compound	space group	case	functional	remark	result	expt.
GST124	-	isolated sheet	WC	doubtful	E_vac − E_VBM 4.65 eV	-
KLaZr2O6	P4/mmm	on the lattice of KLaTi2O6	PBEsol	without LO-TO splitting	maximum zone-center phonon frequency (no LO-TO splitting) 1024 cm^-1	-
HfSiCSn	P3m1	on the lattice of GeSiCSn	PBEsol	-	average nearest-neighbor distance 2.138 Å; average nearest-neighbor distance at the 4-coordinate Hf site 2.302 Å	-
RuCo	Cm, No. 8	-	PET-OMat-S (machine-learned potential)	without LO-TO splitting	maximum zone-center phonon frequency (no LO-TO splitting) 253 cm^-1	-
Sr2TiSnO6	I4/m	-4.5% biaxial strain in the (100) plane, other dimensions held	PBEsol	doubtful	me* 0.94 m_e	-
Ge₃Si₅	P3m1, No. 156	-3% equibiaxial strain in (0001), other strain components zero	mBJ	-	calculated minimum direct band gap 1.298 eV	-
V₆PtSi	Pm3̄, No. 200	-	PBE	without LO-TO splitting	maximum zone-center phonon frequency (no LO-TO splitting) 315 cm^-1	-
Nb2CO2	-	sheet	PBE	-	work function Φ 5.75 eV	-
Hf₄NbTa₅Si₆	P3, No. 143	-	PBEsol	doubtful: the average over energy may be far from the value at the Fermi level itself, and can even change the other way	near-Fermi-level density of states (DOS, window half-width ≈ 0.4 eV) 0.674 states/eV per atom	-
Bi₂FeAlO₆	Pmm2, No. 25	+2% equibiaxial strain in (001), other strain components zero	rev-vdW-DF2	not the ground state	net magnetization 0.50 μ_B/atom	-
K₃W₄O₁₂	Im3̄m, No. 229	uniaxial strain ε = +2% along [001]	r2SCAN	-	near-Fermi-level density of states (DOS, window half-width ≈ 0.4 eV) 0.179 states/eV per atom	-
manganese dioxide	P4₂/mnm, No. 136	at the lattice parameters of ReO₂	PBEsol	-	near-Fermi-level density of states (DOS, window half-width ≈ 0.2 eV) 0.577 states/eV per atom; spin polarisation of the electronic states near the Fermi level 85.70 %; maximum spin magnetic moment on a single atom 2.704 μB	unstrained MnO2 (P42/mnm): ordered moment = 2.34 μB (for Mn)